crystal, symmetry, system, functional, remark, result, lab value
AsGeInS, P3m1, -, rev-vdW-DF2, -, average electron effective mass 0.24 m0, -
MgO2Zn, R3m, -, r2SCAN, -, mean atomic volume 11.8 Å³/atom, -
Mg3AlB8, P6/mmm, -, r2SCAN, -, phonon-limited basal-plane resistivity at 300 K 4.786 μΩ cm; ρ_ph(300 K) along c 8.280 μΩ cm; electron-phonon coupling constant λ 0.507; mean free path of electrons at 300 K 28.30 nm, -
Ag2Al2La, I4/mmm, pressure: 1.5 GPa, PBEsol, without LO-TO splitting, highest phonon wavenumber at q = 0 (without LO–TO splitting) 356 cm^-1, -
AlC2Ta2Zr3, P3m1, -, HSE06, doubtful: it includes the strain energy of another functional's geometry, heat of formation -0.57 eV per atom, -
h-BN, -, "[1-100] axis strained by +1.5%, remaining dimensions unchanged", GW (G₀W₀@r2SCAN), -, calculated minimum direct band gap 6.497 eV, "BN (hexagonal (layered), P63/mmc): smallest direct gap = 6.42 eV (film, 300 K, photocurrent excitation spectroscopy)"
AlGaN2, R3m, uniaxial strain ε = +0.5% along [11-20], PET-OMat-S (machine-learned potential), -, strain energy E_s 0.287 meV per atom; uniaxial stress (tension positive) 1.557 GPa, -
AlBiGaP, Pmm2, lattice parameters set to GaAlPSb values, r2SCAN, -, calculated minimum direct band gap 0.206 eV, -
NbRu3TaZr, P4mm, -, r2SCAN, -, c-axis resistivity scaling figure of merit (ρ_0λ) 7.695 10⁻¹⁶ Ω m², -
LaAgAlSi2, I4mm, -, PBEsol, -, "near-Fermi-level density of states (DOS, window half-width ≈ 0.2 eV) 0.252 states/eV per atom; directionally averaged bare plasma frequency 5.001 eV; in-plane Drude plasma frequency 5.751 eV; c-axis Drude plasma frequency 2.978 eV; direction-averaged ρλ 17.77 10⁻¹⁶ Ω m²; ρλ figure of merit for basal-plane transport 13.78 10⁻¹⁶ Ω m²", -
A15 Nb3Pt, -, -, LDA, doubtful: it includes the strain energy of another functional's geometry, heat of formation -0.40 eV per atom, -
ZrTaVSi6, P2, -, r2SCAN, -, average distance from the V site to its 10 nearest neighbors 2.675 Å, -
AgMgNaSiTe4, I-4, -, HSE06, -, mass density 4.362 g/cm³; mean distance to the closest neighbouring atom 2.662 Å; lattice constant a 6.834 Å; cell parameter along the c axis 11.31 Å; average distance from the Mg site to its 4 nearest neighbors 2.807 Å, -
In2SeTe, Ima2, -, r2SCAN, -, calculated E_g 0.18 eV, -
CGeV2, C2/m, -, PBEsol, without LO-TO splitting, highest phonon wavenumber at q = 0 (without LO–TO splitting) 739 cm^-1, -
GaIn3S2Se2, R3m, +2% equibiaxial strain in (0001), PBEsol+D3, -, mean atomic volume 26.0 Å³/atom, -
AuPt, P4/nmm, -, r2SCAN, -, "near-Fermi-level density of states (DOS, window half-width ≈ 0.2 eV) 0.895 states/eV per atom; mean magnitude of the group velocity on the Fermi surface 4.100 10⁵ m/s; directionally averaged bare plasma frequency 5.940 eV; in-plane Drude plasma frequency 6.422 eV; c-axis Drude plasma frequency 4.832 eV; direction-averaged ρλ 8.614 10⁻¹⁶ Ω m²", -
CsKNa2S2, P4mm, -, mBJ, -, average electron effective mass 0.42 m0, -
AsBrMgSe2, C2/m, -, r2SCAN, without LO-TO splitting, highest phonon wavenumber at q = 0 (without LO–TO splitting) 290 cm^-1, -
C2Nb3, R3m, -, PBEsol+DMFT, -, long-time d-shell moment in the paramagnet (maximum over sites) 0.078 μ_B; maximum instantaneous local moment of a d shell 1.692 μ_B; quasiparticle mass renormalisation 1.072, -
GeLiPdY, F-43m, -, HSE06, -, calculated E_g 0.62 eV, -
Ag2CaO4, I4_1/a, -, HSE06, -, calculated minimum direct band gap 2.562 eV, -
Ge4SiSn3, Amm2, +0.5% equibiaxial strain in (100), optB88-vdW, -, "near-Fermi-level density of states (DOS, window half-width ≈ 0.2 eV) 0.086 states/eV per atom", -
Mo3TiC2Ge2, P3m1, -, r2SCAN+SOC, doubtful, "near-Fermi-level density of states (DOS, window half-width ≈ 0.2 eV) 0.420 states/eV per atom", -
Ag2BaCdZn, F222, -, HSE06, -, calculated E_g 0.00 eV, -
CaZrIr2Al, I-4m2, -, PBEsol, -, elastic stiffness coefficient c33 222.9 GPa; elastic stiffness coefficient c44 27.54 GPa; directionally averaged bare plasma frequency 3.484 eV; in-plane Drude plasma frequency 3.298 eV; c-axis Drude plasma frequency 3.828 eV; direction-averaged ρλ 17.99 10⁻¹⁶ Ω m², -
TaWCo6, P4/mmm, -, MACE-MPA-0 (machine-learned potential), without LO-TO splitting, highest phonon wavenumber at q = 0 (without LO–TO splitting) 249 cm^-1, -
NiPt, R-3m, -, optB86b-vdW, -, mean atomic volume 13.3 Å³/atom, -
Sn2Si2Ge, R3m, -, PET-OMat-S (machine-learned potential), without LO-TO splitting, highest phonon wavenumber at q = 0 (without LO–TO splitting) 379 cm^-1, -
RaSe2Sr, R-3m, -, SOGGA, -, m_h* (harmonic average over directions) 0.412 m0; Hill shear modulus 23.66 GPa; VRH-averaged elastic modulus E 59.61 GPa; elastic stiffness coefficient c11 69.37 GPa; elastic stiffness coefficient c12 22.13 GPa, -
AuCl6InLi2, R3, -, PBEsol, -, m_h* (harmonic average over directions) 1.552 m0; Hill shear modulus 7.62 GPa; VRH-averaged elastic modulus E 20.67 GPa; elastic stiffness coefficient c11 42.48 GPa; elastic stiffness coefficient c12 26.13 GPa, -
InN4Sc2Y, P4mm, -, PBEsol, -, mean atomic volume 12.4 Å³/atom, -